Computed values

austenite (Fe) (ε_[110] = -0.5%, uniaxial) was studied in r2SCAN, where its mean atomic volume equals 12.3 Å3/atom. In the lab, unstrained Fe (Fm-3m) shows a volume of 11.89 Å³/atom (diffraction). HgTe [P6₃/mmc, hexagonal] (0.5 GPa) was studied in optB86b-vdW, where its mean atomic volume equals 34.4 Å3/atom. Experiment gives HgTe (F-43m) at ambient pressure a volume of 33.85 Å³/atom (diffraction). RbLi2CrO4 [I-42m] (spins alternating (001) planes) was studied in PBEsol, where its mean atomic volume equals 13.0 Å3/atom. TiCuAgF₈ [P3m1, trigonal] (4 GPa) was studied in MACE-MPA-0 (machine-learned potential), where its mean atomic volume equals 13.0 Å3/atom. Within PET-MAD-S 1.6 (machine-learned potential), stannite Cu₂HgSiTe₄ (ε_[100] = +2%, uniaxial) is found to have a mean atomic volume of 28.2 Å3/atom. Within r²SCAN+rVV10, RePt₃O₆ [Cmmm, orthorhombic] is found to have a mean atomic volume of 11.3 Å3/atom. Within MACE-MPA-0 (machine-learned potential), Sc₄SbS₃ [Pmm2, orthorhombic] is found to have a mean atomic volume of 20.2 Å3/atom. Within PBEsol, Y2BiTe [Fd-3m] is found to have a mean atomic volume of 29.3 Å3/atom.